## SnSiC<sub>2</sub> in P3m1, No. 156, neutral silicon vacancy defect (Vac<sub>Si</sub>), pure-element reservoirs, 36-atom supercell
PBE+D3 results
remark: doubtful: it includes the strain energy of another functional's geometry
defect formation enthalpy ΔH<sub>f</sub>: 7.09 eV

## black As, atomically thin sheet, 5-layer-thick film
r2SCAN+D3(BJ) results
electron affinity: 4.22 eV

## monoclinic ZrO2 in P21/c, (010) surface, 5.2 Å film
rigid-ion Morse (force field) results
surface energy: 3.77 J/m^2
measured: ZrO2 (monoclinic, P21/c): mean surface energy 3.4 J/m² (surface enthalpy, anhydrous surface, averaged over facets, calorimetry on nanoparticles)

## (11-20)-oriented AlYN<sub>2</sub> surface in R3m, No. 160, 5.1 Å thick film
PBE results
calculated smallest direct gap: 1.052 eV

## (100)-oriented tetragonal rutile VO<sub>2</sub> surface, 6.9 Å thick film
PBE results
density of electronic states g(E) within roughly 0.2 eV on either side of the Fermi level: 0.413 states/eV per atom
spin polarization near the Fermi level: 95.73 %
maximum local spin moment: 1.100 μB

## K4Na2Al2As3P in Cm
PBE results
speed of sound (shear waves, polycrystal): 2.395 km/s
θ<sub>D</sub>^el: 261.8 K

## C15 Laves phase BaPd2 in Fd-3m, neutral Ba vacancy, 24-atom cell
LDA results
density of electronic states g(E) within roughly 0.4 eV on either side of the Fermi level: 0.335 states/eV per atom

## InAgCs<sub>2</sub>Cl<sub>6</sub> double perovskite in Fm-3m, No. 225, germanium dopant on an indium site (Ge<sub>In</sub>), substitution level 1/4
PBE results
remark: doubtful
net magnetic moment of the simulation cell (spin only): 0.499 μB
maximum local spin moment: 0.105 μB

## GaN in R-3m, No. 166
MACE-MPA-0 (machine-learned potential) results
highest Gamma-point phonon wavenumber of the calculated cell: 474.5 cm^-1

## Sn3Si2GeO12 in P2
PBEsol results
remark: doubtful: it includes the strain energy of another functional's geometry
ΔH<sub>f</sub>: -1.79 eV per atom

## CsRbO2 in Imm2, (100) surface, 6.3 Å film
SevenNet-0 (machine-learned potential) results
surface energy: 0.32 J/m^2

## (100)-oriented WVN<sub>2</sub> surface in Imm2, No. 44, 4.2 Å thick film
PBE results
density of electronic states g(E) within roughly 0.2 eV on either side of the Fermi level: 0.921 states/eV per atom

## tetragonal FeTe in P4/nmm, No. 129
LDA results
remark: doubtful: it includes the strain energy of another functional's geometry
ΔH<sub>f</sub>: 0.01 eV per atom

## Sn<sub>3</sub>ZrS<sub>8</sub> in R-3m, No. 166
MACE-MPA-0 (machine-learned potential) results
ΔH<sub>f</sub>: -0.65 eV per atom

## ZrMgO<sub>3</sub> in R-3, No. 148
MACE-MPA-0 (machine-learned potential) results
bulk modulus B<sub>0</sub>: 139 GPa

## Al in Fm-3m, No. 225, substitutional tin (Sn<sub>Al</sub>), substitution level 1/27
r2SCAN results
density of electronic states g(E) within roughly 0.4 eV on either side of the Fermi level: 0.419 states/eV per atom

## ZnLiP in F-43m, No. 216
PBEsol results
V/N: 15.2 Å³/atom
measured: volume 16.08 Å³/atom (diffraction)

## SnCu<sub>3</sub> in P6<sub>3</sub>/mmc, No. 194
PBE results
a: 5.587 Å
lattice parameter c: 4.332 Å

## MoTi3S8 in Cmmm
r2SCAN results
density of electronic states g(E) within roughly 0.4 eV on either side of the Fermi level: 0.485 states/eV per atom

## CuGaSTe in R3m, (11-20) surface, 6.0 Å film
PBEsol results
surface energy: 0.35 J/m^2

## KI in Pm-3m
PBE+D4 results
remark: doubtful: it includes the strain energy of another functional's geometry
ΔH<sub>f</sub>: -1.64 eV per atom
measured: KI (Fm-3m): formation enthalpy -327.65 kJ/mol (298 K)

## (11-20)-oriented RbCsH<sub>2</sub> surface in R-3m, No. 166, 8.8 Å thick film
PBE+D3(BJ) results
ionization potential (IP): 2.73 eV

## (110)-oriented SnZnCo<sub>2</sub> surface in P4/mmm, No. 123, 8.6 Å thick film
PBEsol results
calculated band gap: 0.00 eV

## (100)-oriented β-NaFeO2-type MgSiN<sub>2</sub> surface, 13.2 Å thick film
PBEsol+D3 results
electron affinity: 2.37 eV